Simulation summary

* Ni3CdN in Pm-3m, +1% biaxial strain in the (001) plane: PBEsol mean density of states in a window of roughly ±0.2 eV centred on EF 0.656 states/eV per atom, orientationally averaged unscreened plasma frequency 3.365 eV, bare in-plane plasma frequency ωp,ab 3.342 eV, ħω_p,c 3.409 eV, direction-averaged resistivity scaling figure of merit (ρ0λ) 13.88 10⁻¹⁶ Ω m², basal-plane ρλ 14.23 10⁻¹⁶ Ω m²
* tetragonal TiZr2HfN4 in I-4m2: r2SCAN mean density of states in a window of roughly ±0.2 eV centred on EF 0.363 states/eV per atom, VRH shear modulus G 167.0 GPa, Young's modulus (Voigt–Reuss–Hill average) 415.6 GPa, stiffness matrix element C11 571.1 GPa, stiffness matrix element C12 119.5 GPa, stiffness matrix element C13 120.7 GPa
* rhombohedral AuPt in R-3m: PBE mean density of states in a window of roughly ±0.2 eV centred on EF 0.588 states/eV per atom, average vF 6.365 10⁵ m/s, orientationally averaged unscreened plasma frequency 6.681 eV, bare in-plane plasma frequency ωp,ab 6.952 eV, ħω_p,c 6.101 eV, direction-averaged resistivity scaling figure of merit (ρ0λ) 8.409 10⁻¹⁶ Ω m²
* hexagonal CuSrP in P63/mmc: WC+SOC mean density of states in a window of roughly ±0.2 eV centred on EF 0.124 states/eV per atom
* B2 AlRu in Pm-3m, +0.8% biaxial strain parallel to (001): PBEsol mean density of states in a window of roughly ±0.2 eV centred on EF 0.796 states/eV per atom, average vF 5.541 10⁵ m/s, orientationally averaged unscreened plasma frequency 7.847 eV, bare in-plane plasma frequency ωp,ab 7.829 eV, ħω_p,c 7.883 eV, direction-averaged resistivity scaling figure of merit (ρ0λ) 5.519 10⁻¹⁶ Ω m²
* rhombohedral MoWHfC2 in R3m: optB88-vdW mean density of states in a window of roughly ±0.2 eV centred on EF 0.680 states/eV per atom
* NaCl-type LaS, at a pressure of 1 GPa: PBEsol mean density of states in a window of roughly ±0.2 eV centred on EF 0.541 states/eV per atom, average vF 7.272 10⁵ m/s, orientationally averaged unscreened plasma frequency 5.919 eV, direction-averaged resistivity scaling figure of merit (ρ0λ) 10.88 10⁻¹⁶ Ω m²
* rock-salt ZrN in Fm-3m, -1% biaxial strain in the (001) plane: PBEsol mean density of states in a window of roughly ±0.2 eV centred on EF 0.321 states/eV per atom, average vF 10.43 10⁵ m/s, orientationally averaged unscreened plasma frequency 9.013 eV, bare in-plane plasma frequency ωp,ab 9.058 eV, ħω_p,c 8.922 eV, direction-averaged resistivity scaling figure of merit (ρ0λ) 6.539 10⁻¹⁶ Ω m² [expt.: ZrN (Fm-3m): plasma energy = 8.07 eV (film, 295 K, Drude-Lorentz fit to published optical spectra), plasma energy = 7.66 eV (film, 295 K, Drude-Lorentz fit to published optical spectra)]